## MgZn5O6 (Cm), (001) biaxial strain, ε = -0.8%
HSE06@PBE results
calculated band gap: 2.82 eV

## SbI4 (Imma)
PBE+D3(BJ) results
formation energy: -0.49 eV/atom

## B2 VRu
DFT-LDA results
remark: doubtful
mean Fermi velocity: 3.009 10⁵ m/s

## ScGaP2 (R-3m)
PET-MAD-S 1.6 (machine-learned potential) results
elastic constant C44: 17.09 GPa
Poisson's ratio (Hill average): 0.379
longitudinal speed of sound in a polycrystal: 5.798 km/s
transverse speed of sound in a polycrystal: 2.564 km/s
elastic Debye temperature: 328.9 K

## PbGeO2 (P4/nmm)
r²SCAN results
remark: doubtful: it includes the strain energy of another functional's geometry
formation energy: -1.09 eV/atom

## molybdenum iron boride (P4/mbm), +2% axial strain in the [100] direction
GGA-PBEsol results
volume: 10.3 Å³/atom
observed: unstrained Mo2FeB2 (P4/mbm): volume 10.60 Å³/atom (diffraction)

## ordered Sn0.5Ge0.5O2 (P-42_1m)
GGA-PBE results
lattice constant a: 4.660 Å
lattice constant c: 6.163 Å
density: 6.337 g/cm³
mean distance to the nearest neighbour: 1.946 Å

## BeSe (P42/mnm)
GGA-PBE results
energy relative to the wurtzite structure: 49.28 meV/atom